* CuWS₄ in P2/c: DFT-LDA density of states within about 0.4 eV of the Fermi level 0.521 states/eV per atom
* AgY₄Ga₃ in P4/mmm: r2SCAN meta-GGA density 6.052 g/cm³, mean distance to the nearest neighbour 3.101 Å, lattice constant a 5.049 Å, lattice constant c 7.241 Å, mean distance from the Ag site to its 8 nearest neighbours 3.118 Å
* In₂GaN₂As in P3m1: optB86b-vdW volume 18 Å³/atom
* Ti₂Pt₂InBi in I-42d: AM05 volume 20 Å³/atom
* Ca₃Cd₂Cu₂As₄ in P-3m1: r2SCAN meta-GGA lowest optical phonon at the zone centre (negative if imaginary) 48.83 cm⁻¹
* BaLa in P-6m2: RPA@r²SCAN (remark: doubtful: it includes the strain energy of another functional's geometry) formation energy 0.2 eV/atom
* MnCoPtNi in Pmmm, +1.5% (001) biaxial strain: GGA-PBEsol volume 12 Å³/atom
* iron(III) tantalate in I-4m2, -3.6% (001) biaxial strain: GGA-PBEsol (remark: doubtful: the result may have an error that comes from the set-up or the analysis) largest spin moment on one atom 3.540 μB; vs measured: unstrained FeTaO4 (P42/mnm): ordered moment = 2.96 μB (for Fe, 77 K)
* L12 Pt₃In, under uniaxial strain of +1.2% in the [001] direction: r2SCAN meta-GGA density of states within about 0.2 eV of the Fermi level 0.735 states/eV per atom, mean Fermi velocity 4.100 10⁵ m/s, energy relative to the unstrained cell 1.177 meV/atom, uniaxial stress, positive in tension 1.895 GPa
* Rb₄AlGa₃Si₂Ge₂ in Imm2, under uniaxial strain of +2.4% in the [001] direction: r2SCAN meta-GGA lowest optical phonon at the zone centre (negative if imaginary) 45.75 cm⁻¹
* Hg₃ZnS₄ in I-42m: PET-MAD-S 1.6 (machine-learned potential) lowest optical phonon at the zone centre (negative if imaginary) 24.14 cm⁻¹
* In2Al2Te3S3 in Cm: HSE06+D3(BJ) calculated band gap 1.0 eV
* magnesium aluminate spinel in Fd-3m, -2.4% (111) biaxial strain: r2SCAN meta-GGA energy relative to the unstrained cell 16.86 meV/atom, mean in-plane stress, positive in tension -12.03 GPa
* Pt₃Au₂Cu in P-3m1, under uniaxial strain of -0.5% in the [1-100] direction: SevenNet-l3i5 (machine-learned potential) (remark: without LO-TO splitting) highest zone-center phonon frequency 223 cm-1
* BeZnTe₂ in Pmn2₁: r²SCAN+D4 (remark: doubtful: it includes the strain energy of another functional's geometry) formation energy -0.5 eV/atom
* Ba3Sr3Te2Se4 in C2: r2SCAN meta-GGA (remark: doubtful) mean electron effective mass 0.40 m_e
* NbCu2 in I4/mmm: r2SCAN meta-GGA formation energy 0.1 eV/atom
* ZrRhPdAl in F-43m: mBEEF density of states within about 0.2 eV of the Fermi level 0.624 states/eV per atom, mean Fermi velocity 4.321 10⁵ m/s
* Mo2WB2 in P4/mbm: GGA-PBEsol elastic constant C33 534.3 GPa, elastic constant C44 210.2 GPa, Poisson's ratio (Hill average) 0.265, longitudinal speed of sound in a polycrystal 7.018 km/s, transverse speed of sound in a polycrystal 3.969 km/s, elastic Debye temperature 586.3 K
* InAl₂P₂Sb in Cm: r2SCAN meta-GGA formation energy -0.5 eV/atom
* zinc silicate phase III: HSE06 hybrid DFT calculated smallest direct gap 4.661 eV; vs measured: Zn2SiO4 (willemite, R-3): band gap = 5.4 eV
* Cs₃KAu₂Bi₂ in Pm: GGA-PBEsol (remark: doubtful) mean electronic relative permittivity 8.571, long-wavelength refractive index (mean over directions) 2.928
* Co₆ZnGaSn₄ in P6/mmm: BLYP+SOC density of states within about 0.4 eV of the Fermi level 0.985 states/eV per atom, largest spin moment on one atom 0.679 μB, largest orbital moment on one atom, in size 0.067 μB
* oxygen in P4₂/mnm: GW (G0W0@HSE06) calculated band gap 9.0 eV
* TaMo₂ in Cmcm, lattice fixed to that of WMo₂: GGA-PBEsol density of states within about 0.2 eV of the Fermi level 0.486 states/eV per atom, Drude plasma energy (mean over directions) 7.728 eV, resistivity times mean free path, ρλ (mean over directions) 7.148 10⁻¹⁶ Ω m²
* calcium metaplumbate in C2/m: DSH calculated band gap 3.0 eV
* Cs₂LiTlCl₆ in Fm-3m: r2SCAN meta-GGA volume 28 Å³/atom
* Ba₂AgO₂I in R-3m: PBEsol+U volume 28 Å³/atom
* cubic Laves phase NdIr₂: GGA-PBEsol formation energy -0.7 eV/atom; vs measured: formation enthalpy = -202.8 kJ/mol (powder, direct synthesis calorimetry)
* Zn₂GeSiAs₄ in I-42m: r2SCAN meta-GGA volume 22 Å³/atom
* Cs₂CaGeCl₆ in Fm-3m: GGA-PBEsol elastic constant C44 10.39 GPa, Poisson's ratio (Hill average) 0.280, longitudinal speed of sound in a polycrystal 3.864 km/s, transverse speed of sound in a polycrystal 2.137 km/s, elastic Debye temperature 228.4 K
* Pd₂InF₈ in C2/m, +1% strain along the [010] axis, no transverse cell relaxation: GGA-PBEsol lowest optical phonon at the zone centre (negative if imaginary) 56.85 cm⁻¹